Task: estimate the WC result for NaCu3O2 (R-3m) (at 2.5 GPa).
Answer: hole mass (harmonic mean over directions) 0.712 m_e

Q: What does PBEsol give for Re3Co5 (Pmm2) (+2.4% biaxial strain in the (010) plane)?
A: The lattice constant a is 2.671 Å, the lattice constant b is 4.061 Å, the lattice constant c is 9.125 Å, the density is 14.31 g/cm³, the mean distance to the nearest neighbour is 2.515 Å and the shortest distance from Re to its first shell of neighbours is 2.508 Å.

Q: What does PBE+U give for RbV8O16 (P-1)?
A: The net magnetic moment is 0.4 μB per atom.

Q: What does HSE06 give for a sheet of Mo2W2S7Se?
A: The calculated band gap is 2.2 eV.

Task: estimate the PBE result for monoclinic AgO ((001)-plane biaxial strain: +0.8%).
Answer: energy relative to the unstrained cell 0.288 meV/atom and mean in-plane stress, positive in tension 0.594 GPa

Task: estimate the SevenNet-l3i5 (machine-learned potential) result for hexagonal NiIr11 (P-6m2) (uniaxial [1-100] strain of +2.4%).
Answer: energy relative to the unstrained cell 7.559 meV/atom and uniaxial stress, positive in tension 6.904 GPa

Task: estimate the PBE+D3(BJ) result for trigonal SnHfS4 (P-3m1) ((0001)-plane biaxial strain: +1.6%) (remark: without LO-TO splitting).
Answer: highest zone-center phonon frequency 345 cm⁻¹

Q: What does r2SCAN give for VO2 (Imma) (no spin) (remark: doubtful: it includes the strain energy of another functional's geometry)?
A: The energy relative to the ferromagnetic start is 326.6 meV per V atom.

Task: estimate the PBEsol result for 2H-Ge ((0001)-plane biaxial strain: +1.5%) (remark: doubtful; without LO-TO splitting).
Answer: highest zone-center phonon frequency 288 cm⁻¹
Experiment gives unstrained Ge (4-layer polytype, P63/mmc) a highest zone-centre phonon of 299 cm⁻¹ (powder, Raman).

Task: estimate the rev-vdW-DF2 result for monoclinic Sn2Cu3Ni3 (Pm) (uniaxial [100] strain of +1%).
Answer: density of states within about 0.2 eV of the Fermi level 0.501 states/eV per atom

Q: What does Tersoff (force field) give for alpha-quartz SiO2 (P3221) (-0.75% biaxial strain in the (11-20) plane)?
A: The energy relative to the unstrained cell is 0.544 meV/atom and the mean in-plane stress, positive in tension is -0.879 GPa.

Q: What does LDA give for w-BN?
A: The elastic Debye temperature is 1953 K.
In experiments on it, the Debye temperature is 1460 K (w-BN (wurtzite)).

Q: What does Tersoff (force field) give for trigonal GeSi2 (P3m1) (uniaxial [0001] strain of -3%, laterally clamped)?
A: The lowest optical phonon at the zone centre (negative if imaginary) is 101.9 cm⁻¹.

Q: What does rev-vdW-DF2 give for cubic ordered Sc0.75In0.25N (P-43m)?
A: The mean electron effective mass is 0.32 electron masses.

Task: estimate the r2SCAN result for trigonal GaIn2As2Sb (P-3m1).
Answer: volume 23 Å³ per atom

Task: estimate the PET-OMat-S (machine-learned potential) result for orthorhombic ZnPtIn (Imma) (uniaxial [001] strain of +1.2%).
Answer: volume 18 Å³ per atom

Task: estimate the PET-OMat-S (machine-learned potential) result for monoclinic Ta3ZrC4 (C2/m) ((001)-plane biaxial strain: +1%).
Answer: volume 12 Å³ per atom

Task: estimate the LAK result for monoclinic NbTaLuLaO8 (P2) ((010)-plane biaxial strain: +1%).
Answer: calculated smallest direct gap 4.294 eV

Task: estimate the PBE result for TaRhCo2 (P4/mmm).
Answer: resistivity times mean free path, ρλ (in the basal plane) 10.21 10⁻¹⁶ Ω m² and resistivity times mean free path, ρλ (along c) 9.539 10⁻¹⁶ Ω m²

Task: estimate the TASK result for cubic PtK2Br6 (Fm-3m).
Answer: mean electron effective mass 0.60 electron masses

Task: estimate the LDA result for monoclinic Ta2Nb2AsBi3 (C2).
Answer: volume 21 Å³ per atom

Task: estimate the PBE result for IrMoO5 (Amm2) (+0.8% biaxial strain in the (001) plane) (remark: doubtful).
Answer: density of states within about 0.2 eV of the Fermi level 0.278 states/eV per atom

Task: estimate the PBEsol+U result for cubic perovskite CrPbO3 (lattice parameters set to PbTiO3 values).
Answer: bulk modulus 120 GPa
Experiment gives CrPbO3 (cubic perovskite, low-pressure phase, Pm-3m) a bulk modulus of 59 GPa (298 K, equation-of-state fit with pressure derivative fixed at 4, high-pressure XRD).

Q: What does PBE give for monoclinic CoAsP (P21)?
A: The shortest distance from P to its first shell of neighbours is 2.233 Å and the longest distance from P to its first shell of neighbours is 2.398 Å.

Q: What does HSE06 give for monoclinic InKH2O2 (Pm)?
A: The calculated smallest direct gap is 0.669 eV.

Task: estimate the PBE+D3(BJ) result for rhombohedral SbInSe2Te (R3m).
Answer: density 6.309 g/cm³, mean distance to the nearest neighbour 2.854 Å, lattice constant a 4.121 Å and mean distance from the In site to its 6 nearest neighbours 2.898 Å

Task: estimate the PBE result for orthorhombic GaInAsSb (Pmm2).
Answer: formation energy -0.2 eV per atom

Task: estimate the PBE+D3(BJ) result for hexagonal MoVS2Se2 (P-6m2).
Answer: volume 18 Å³ per atom

Task: estimate the PET-OMat-S (machine-learned potential) result for tetragonal V2HfH4 (I41/a) (biaxially strained by -1.5% in the (001) plane, cell otherwise fixed).
Answer: energy relative to the unstrained cell 4.421 meV/atom and mean in-plane stress, positive in tension -6.057 GPa

Q: What does PBE give for c-Si?
A: The density is 2.273 g/cm³, the mean distance to the nearest neighbour is 2.371 Å, the lattice constant a is 5.475 Å and the mean distance from the Si site to its 4 nearest neighbours is 2.371 Å.
Measurements on Si (Fd-3m) find a density of 2.329 g/cm³ (293 K) and a = 5.43 Å (diamond, 300 K).

Task: estimate the SCAN result for orthorhombic W3N8 (Cmmm) ((100)-plane biaxial strain: -1%).
Answer: density of states within about 0.4 eV of the Fermi level 0.733 states/eV per atom

Task: estimate the GLLB-SC result for trigonal PtHfS2Se2 (P3m1) (uniaxial [1-100] strain of -1%) (remark: doubtful: the result may have an error that comes from the set-up or the analysis).
Answer: mean electron effective mass 0.58 electron masses